| crystal | symmetry | method | result | experiment |
|---|---|---|---|---|
| Mn3AlAs3 | C2221 | r2SCAN+rVV10 | calculated Eg^dir 0.41 eV | - |
| epsilon-ferric oxide | - | r2SCAN+U | calculated Eg^dir 2.26 eV | Fe2O3 (Pna21): band gap 2.1 eV (film, Tauc plot) |
| YAG (Y₃Al₅O₁₂) | Pm | HSE06 | calculated Eg^dir 6.75 eV; calculated Eg (with SOC) 6.75 eV | Y3Al5O12 (garnet, Ia-3d): optical gap 6.2 eV (approximate, ultraviolet absorption) |
| sodium pentasulfide (Na₂S₅) | Pnma | HSE06 | calculated Eg^dir 2.37 eV; crystal density 1.94 g/cm³; energy relative to the most stable decomposition products 44 meV/atom | density 2.08 g/cm³ |
| ScAlTiO₅ | Pbam | r2SCAN | calculated Eg^dir 2.78 eV | - |
| Cs₄WS₅ | P2₁ | HSE06 | calculated Eg^dir 1.44 eV; calculated Eg (with SOC) 1.37 eV | - |
| SrMgH4 | Cmc21 | HSE06 | calculated Eg^dir 4.25 eV | - |
| BiMnRhSe₄ | R3m | r2SCAN+rVV10 | calculated Eg^dir 0.32 eV | - |
| Cs₉MgI₁₁ | P6₃ | HSE06 | calculated Eg^dir 2.73 eV | - |
| CsTlGe2Te3 | P213 | HSE06 | calculated Eg^dir 1.79 eV; calculated Eg (with SOC) 1.40 eV | - |
| Ba₃Sc₂N₄ | Pnna | r2SCAN | calculated Eg^dir 2.04 eV | - |
| PtMoO₅ | P1̄ | r2SCAN+rVV10 | calculated Eg^dir 0.37 eV | - |
| BaMgCo₂N₂ | P4₂/mcm | r2SCAN | calculated Eg^dir 0.61 eV | - |
| SnSe₇ | P1 | r2SCAN+rVV10 | calculated Eg^dir 0.27 eV | - |
| rhombohedral cesium germanium iodide | - | HSE06 | calculated Eg^dir 1.41 eV | band gap 1.63 eV |
| Cr2ZrSe5 | C2/m | r2SCAN+rVV10 | calculated Eg^dir 0.34 eV | - |